When cubic perovskite ZrCaO3 (under 1.5 GPa) is calculated with optB88-vdW, the volume is 14 Å³/atom. As measured, ZrCaO3 (Pm-3m) at ambient pressure has a volume of 12.99 Å³/atom (diffraction).